DFT results

Within optB86b-vdW, PtPdPb in #12 is found to have a calculated band gap of 0.00 eV. Within TPSS, In3B2As5 in #44 is found to have a calculated band gap of 0.00 eV. Within HSE, MoCu2Al in #99 is found to have a calculated band gap of 0.00 eV. Sr3N2 in #164 was studied in mBEEF, where its calculated band gap equals 0.00 eV. Within HSE, B2 PdIn (+1.6% strain applied along the [110] axis) is found to have a calculated band gap of 0.00 eV. Experiment gives unstrained PdIn (B2, Pm-3m) a band gap of 0 eV (a metal, no gap). TaNb2Cr2Mo in Cmmm (-1.2% biaxial strain in the (010) plane) was studied in DFT-LDA, where its calculated band gap equals 0.00 eV. RuO4 in #15 (under an applied pressure of 1.5 GPa) was studied in HSE06+D3, where its calculated band gap equals 3.74 eV. Within BEEF-vdW, Nb10SnPb in #12 (-0.75% strain applied along the [100] axis) is found to have a calculated band gap of 0.00 eV. Within HSE, Zr2SnN in R-3m is found to have a calculated band gap of 0.00 eV. Within GGA-PBEsol, Ba2Au in R-3m is found to have a calculated band gap of 0.00 eV. CsKAuP in #11 (under an applied pressure of 1 GPa) was studied in B3LYP, where its calculated band gap equals 1.82 eV. Ca2TaNO3 in #63 was studied in HSE, where its calculated band gap equals 2.03 eV. LiScPtSn in #216 (+2% (001) biaxial strain) was studied in GGA-PBEsol, where its calculated band gap equals 0.75 eV. Within rSCAN, BaZrN2 in #129 (under an applied pressure of 12 GPa) is found to have a calculated band gap of 1.32 eV. Experimentally, BaZrN2 (P4/nmm) at ambient pressure has a band gap of 1.97 eV (polycrystal, optical absorption edge). Within GGA-PBEsol, Ti3Ru4Cu in #47 is found to have a calculated band gap of 0.00 eV. Within GGA-PBEsol, AgAlTe2 in R-3m is found to have a calculated band gap of 0.00 eV. When AgAlTe2 (chalcopyrite, I-42d) is measured, the band gap is 2.2 eV.